Calculated properties

1. Na2Al2SiGe in P4mm, neutral Na vacancy (next to 4 Al, 1 Ge, 4 Na and 4 Si), 24-atom cell: DFT (PBE) density of electronic states g(E) within roughly 0.4 eV on either side of the Fermi level 0.178 states/eV per atom
2. SiH in No. 164, sheet, 5-layer: DFT (r2SCAN) ionization energy 5.3 eV
3. awaruite (FeNi3): EAM (force field) V/N 11 Å³ per atom [experiment: volume = 11.14 Å³/atom (diffraction)]
4. (010) BaAg2TiS4 surface in No. 23, 10.5 Å slab: rev-vdW-DF2 electron affinity (EA) 4.8 eV
5. HfZrO4 in No. 12, sheet, number of layers: 1: HSE06@PBE ionization energy 9.1 eV
6. W2S3Se in No. 8, sheet, 5-layer: PBE+D3(BJ) energy of cleavage 0.6 J m⁻²
7. CoSnO3 in No. 148: DFT (PBEsol) (remark: doubtful: it includes the strain energy of another functional's geometry) E_f -1.3 eV/atom
8. ZrTiGe2Si2 in C2, (100) surface, 4.4 Å film: DFT (PBEsol) density of electronic states g(E) within roughly 0.2 eV on either side of the Fermi level 0.575 states/eV per atom
9. BiInSe3 in No. 160, sheet, 3-layer: RPBE+D3(BJ) (remark: doubtful) electron affinity (EA) 4.4 eV
10. (11-20) InGaTe2 surface in No. 166, 8.5 Å slab: DFT (PBE) density of electronic states g(E) within roughly 0.2 eV on either side of the Fermi level 0.377 states/eV per atom
11. galena (PbS), (110)-oriented surface, 18.8 Å slab: DFT (r2SCAN) electron affinity (EA) 4.0 eV [experiment: PbS (Fm-3m): electron affinity = 4.6 eV (300 K)]
12. (100) Hf3Ge2 surface in No. 127, 14.2 Å slab: DFT (PBE) vacuum work function 3.9 eV